Ag3NiPt2 (C2/m, #12) / HSE / volume per atom: 15.4 Å^3/atom
C6H14As4O4Te2 (P-1, #2) / r2SCAN0 / theoretical VBM–CBM gap: 2.20 eV
Al4CuCo2Ru (R-3m, #166) / GGA-PBEsol / volume per atom: 12.2 Å^3/atom
InCuI4 (C2/m, #12) / r2SCAN+D3(BJ) / volume per atom: 33.5 Å^3/atom
Fe2B (I4/mcm) / SevenNet-0 (machine-learned potential) / volume per atom: 9.0 Å^3/atom [measured: volume = 9.24 Å³/atom (diffraction)]
Zn3Hg2MgSe6 (Pmm2, #25) / Hartree-Fock / median optical excitation energy: 12.79 eV
Cu2NiLa (R3m, #160) / r²SCAN / E_form: -0.20 eV atom⁻¹
Al2Ir3Mn (P-3m1, #164) / HSE / mean density of states in a window of roughly ±0.2 eV centred on E_F: 0.178 states/eV per atom / near-E_F spin polarization: 38.87 % / maximum local spin moment: 4.059 μ_B
Mn4WV (P-3m1, #164), lattice parameters set to NbWMn4 values / MACE-MPA-0 (machine-learned potential) / G_H: 72.83 GPa / E_Hill: 189.3 GPa / C11: 253.0 GPa / C12: 110.7 GPa / C13: 105.3 GPa / C33: 269.6 GPa
Mn2LaGeSi (I4mm, #107), non-spin-polarized / r²SCAN (remark: doubtful: it includes the strain energy of another functional's geometry) / energy relative to the FM-initialized state: 698.4 meV per Mn atom
HgZn5S5Se (P3m1), -1.6% uniaxial strain along [0001] / GGA-PBEsol / median optical excitation energy: 5.624 eV / E_strained − E_unstrained: 2.070 meV atom⁻¹ / uniaxial stress σ (positive in tension): -1.822 GPa
Cs2InCl5 (P4/mmm) / vdW-DF2 / frequency of the lowest Γ-point optical mode (negative values denote imaginary frequencies): 39.28 cm^-1
MnTe (P63/mmc, #194), (0001)-plane biaxial strain: -2% / HSE / maximum local spin moment: 4.291 μ_B [measured: unstrained MnTe (NiAs type, P63/mmc): ordered moment = 5 μB (for Mn)]
TaW2Ru (Fm-3m) / GGA-PBEsol / frequency of the lowest Γ-point optical mode (negative values denote imaginary frequencies): 130.3 cm^-1
CTe2 (Pbcn) / rVV10 (remark: doubtful) / CBM effective mass: 0.59 m_e
C6H6BrN (P21/m), at 3 GPa / rVV10 / volume per atom: 9.4 Å^3/atom [measured: C6H6BrN (P21/m) at ambient pressure: volume = 11.43 Å³/atom (120 K, diffraction)]
Pt5Rh (Cmmm, #65) / r2SCAN+SOC / volume per atom: 15.0 Å^3/atom
Sc2Ca3O6 (I4/mmm, #139) / DD-PBE0 / theoretical VBM–CBM gap: 5.06 eV
GaInPAs (Pmm2), at 0.5 GPa / QSGW / theoretical VBM–CBM gap: 1.51 eV
Ir7Zr (Fm-3m, #225), uniaxial strain ∥ [110]: -2% / r²SCAN / volume per atom: 14.7 Å^3/atom
ZnHg3S2Se2 (Cmm2, #35), uniaxial strain ∥ [100]: -1% / PET-OMat-S+D3(BJ) (machine-learned potential) / volume per atom: 25.8 Å^3/atom
Ce2S2Te (I4/mmm, #139) / HSE / maximum local spin moment: 0.975 μ_B
NiGeO2 (P1, #1) / GGA-PBEsol / lattice parameter a: 4.274 Å / lattice parameter b: 4.817 Å / c-axis length: 5.234 Å / crystallographic density D_x: 5.975 g/cm3 / mean NN distance: 1.843 Å / smallest first-neighbour distance of oxygen: 1.803 Å
Sr2Cs2PAs (P4mm, #99), (001)-plane biaxial strain: -0.75% / HSE / theoretical direct gap E_g,dir: 1.937 eV / E_strained − E_unstrained: 0.586 meV atom⁻¹ / average in-plane normal stress (+ tensile, − compressive): -0.263 GPa
V2Zr2CN3 (Cmmm, #65), lattice parameters set to Ti2V2CN3 values / r²SCAN / mean density of states in a window of roughly ±0.2 eV centred on E_F: 0.471 states/eV per atom
Li4OBr2 (I4/mmm, #139) / HSE / CBM effective mass: 0.42 m_e
RaP2O6 (P-31m, #162) / M05 / theoretical VBM–CBM gap: 6.84 eV
TiTlAg3S4 (P-43m, #215) / RS-DDH / theoretical VBM–CBM gap: 2.66 eV
NaCs2NF6 (Fm-3m, #225) / HSE (remark: doubtful) / hole effective mass (harmonic mean over directions): 6.697 m_e
Al2FeSr (P21/m, #11) / HSE / E_form: -0.06 eV atom⁻¹
ZnCdSSe (Pmm2, #25) / r²SCAN (remark: doubtful: it includes the strain energy of another functional's geometry) / E_form: -0.84 eV atom⁻¹
MnVBaP2 (I-4m2, #119) / HSE (remark: doubtful: it includes the strain energy of another functional's geometry) / E_form: -0.94 eV atom⁻¹